{"formula": "BiSbSeTe2", "case": "sheet", "xc": "PBE+rVV10L", "ionization potential [eV]": 5.2}
{"formula": "HgSO4", "case": "Al_Hg defect in a sheet, 1 of 4 replaced", "xc": "MS2", "remark": "doubtful", "ionization potential [eV]": 6.5}
{"formula": "BN", "sg": "Fmm2", "case": "sheet, 5 layers", "xc": "HSE06@PBE", "ionization potential [eV]": 6.7}
{"formula": "CaZnF4 (010)", "sg": "Cmmm", "case": "7.1 Å slab", "xc": "GGA-PBEsol", "ionization potential [eV]": 8.1}
{"formula": "BiSbSe3", "case": "sheet", "xc": "GGA-PBEsol", "remark": "doubtful", "ionization potential [eV]": 5.7}
{"formula": "SiWO4 (100)", "sg": "Cmmm", "case": "6.4 Å slab", "xc": "GGA-PBE", "ionization potential [eV]": 4.9}
{"formula": "Cs2PdI6 (100)", "sg": "I4/mmm", "case": "4.6 Å slab", "xc": "r²SCAN", "ionization potential [eV]": 6.0}
{"formula": "ordered Sn0.5Ge0.5O2", "case": "(001) film, thickness ≈ 8 Å, indexed as {101} in the underlying tetragonal cell", "xc": "HSE", "ionization potential [eV]": 8.5}
{"formula": "Na4OBr2 (001)", "sg": "I4/mmm", "case": "14.5 Å slab", "xc": "GGA-PBE", "ionization potential [eV]": 4.2}
{"formula": "CaZn3O4 (010)", "sg": "Amm2", "case": "11.8 Å slab", "xc": "r²SCAN", "ionization potential [eV]": 5.4}
{"formula": "In2AlP2Sb (010)", "sg": "Imm2", "case": "4.3 Å slab", "xc": "r²SCAN", "ionization potential [eV]": 4.7}
{"formula": "ZnSiN2", "sg": "R3m", "case": "(11-20) surface, 4.6 Å film", "xc": "GGA-PBEsol", "ionization potential [eV]": 5.6}
{"formula": "In4Al3GaSe4Te4", "case": "sheet", "xc": "PW91", "remark": "doubtful", "ionization potential [eV]": 5.0}
{"formula": "ordered GeS0.2Te0.8 (010)", "sg": "Cm", "case": "6.1 Å slab", "xc": "HSE06@PBE", "ionization potential [eV]": 4.8}
{"formula": "BeGeAs2 (11-20)", "sg": "P3m1", "case": "7.6 Å slab", "xc": "GGA-PBEsol", "ionization potential [eV]": 5.2}
{"formula": "Ga2Al3P2As3 (100)", "sg": "Imm2", "case": "4.0 Å slab", "xc": "PBE+D3(BJ)", "ionization potential [eV]": 5.6}
{"formula": "rutile SnO2 (100)", "case": "4.8 Å slab", "xc": "HSE", "ionization potential [eV]": 9.2, "measured": "SnO2 (P42/mnm): ionisation energy = 8.6 eV"}
{"formula": "low quartz (SiO2)", "case": "(0001) surface, 5.5 Å slab", "xc": "DFT-LDA", "ionization potential [eV]": 8.5, "measured": "SiO2 (amorphous): ionisation energy = 9.4 eV"}
{"formula": "3R-WS2", "sg": "R3m", "case": "sheet, N = 3 layers", "xc": "PBE+D3(BJ)", "remark": "doubtful", "ionization potential [eV]": 5.0, "measured": "WS2 (R3m): ionisation energy = 5.74 eV (film, 1 layer)"}
{"formula": "HfSn3S8", "sg": "P-3m1", "case": "sheet, N = 2 layers", "xc": "r²SCAN+D3(BJ)", "ionization potential [eV]": 7.0}
{"formula": "ZnS", "case": "(10-10) film, around 13 angstroms thick, outermost sulfur swapped out for oxygen", "xc": "HSE06@PBE", "ionization potential [eV]": 6.4}
{"formula": "PbSn4Se5", "sg": "I4/mmm", "case": "(110) surface, 9.0 Å film", "xc": "GGA-PBEsol", "ionization potential [eV]": 4.1}
{"formula": "orthorhombic LaScO3 (001)", "case": "5.6 Å slab", "xc": "GGA-PBEsol", "ionization potential [eV]": 5.6}
{"formula": "ordered WTe0.25Se1.75", "case": "sheet", "xc": "HSE06@PBE", "remark": "doubtful", "ionization potential [eV]": 5.0}